Simulation summary

SCAN+rVV10 gives V2Se3Te [#187] (on the lattice of Mo2Se3Te) a theoretical VBM–CBM gap of 0.0 eV.
r2SCAN+D3(BJ) predicts that 1T-hafnium diselenide (-2.4% biaxial strain in the (0001) plane) has a theoretical VBM–CBM gap of 0.4 eV. As measured, unstrained HfSe2 (1T octahedral layered, P-3m1) has a band gap of 1.13 eV.
MS-PBEl predicts that Bi2InTe2Se2Cl [#8] has a theoretical VBM–CBM gap of 0.6 eV.
HSE06 gives MnFe3 [#221] a theoretical VBM–CBM gap of 0.0 eV.
LDA predicts that SnGeBi2Te5 [#160] (+2.4% uniaxial strain along [1-100]) has a theoretical VBM–CBM gap of 0.2 eV.
HSE06 predicts that Mg3Rh2Ir [#65] has a theoretical VBM–CBM gap of 0.0 eV.
HSE06 predicts that YBS3 [#12] (+0.75% biaxial strain in the (001) plane) has a theoretical VBM–CBM gap of 2.3 eV.
r2SCAN-L gives F [C2/m] (at 1.5 GPa) a theoretical VBM–CBM gap of 2.7 eV.
r2SCAN+D3(BJ) gives rhombohedral KNbO3 [R3m] (+2% biaxial strain in the (11-20) plane) a theoretical VBM–CBM gap of 2.7 eV.
HSE06 gives CsLiSe [#131] a theoretical VBM–CBM gap of 1.8 eV.
RS-DDH gives AgInSiSe4 [I-4] a theoretical VBM–CBM gap of 2.3 eV.
LMBJ gives MgCu2HfTe4 [I-42m] (-2% biaxial strain in the (001) plane) a theoretical VBM–CBM gap of 1.1 eV.
CAM-B3LYP+SOC predicts that LaBiAl2O6 [#146] (+2% biaxial strain in the (0001) plane) has a theoretical VBM–CBM gap of 6.8 eV.
HSE06 gives Al8P5Sb3 [Pm] (on the lattice of Ga8P5Sb3) a theoretical VBM–CBM gap of 1.0 eV.
rSCAN predicts that hexagonal sodium antimonide [#194] (at 2 GPa) has a theoretical VBM–CBM gap of 1.1 eV. Measurements on Na3Sb (hexagonal, P63/mmc) find a band gap of 1.1 eV (n-type photocathode).
PBEsol+DMFT predicts that LaCr2SiGeC [#99] has a theoretical VBM–CBM gap of 0.0 eV.